Ba4Cu2Sc2O9 (Fmmm); r2SCAN+U; cell volume per atom: 16.1 Å3/atom
Hg$_{2}$K (#74); DFT (r2SCAN); cell volume per atom: 31.7 Å3/atom; vs observed: volume 30.55 Å³/atom (diffraction)
Zr$_{5}$N$_{4}$ (#87); DFT (r2SCAN); cell volume per atom: 13.5 Å3/atom
TiAs$_{2}$Se$_{2}$ (#166); rev-vdW-DF2; cell volume per atom: 22.0 Å3/atom
BeNi$_{4}$W$_{4}$B$_{3}$ (#6); DFT (r2SCAN); cell volume per atom: 10.4 Å3/atom
Zr$_{5}$RbN$_{6}$ (#164); DFT (r2SCAN); cell volume per atom: 13.4 Å3/atom
ScCuTe$_{2}$ (#122); HSE06+D3; cell volume per atom: 29.1 Å3/atom
anatase titanium dioxide; DFT (r2SCAN); cell volume per atom: 11.4 Å3/atom; vs observed: volume 11.36 Å³/atom (diffraction)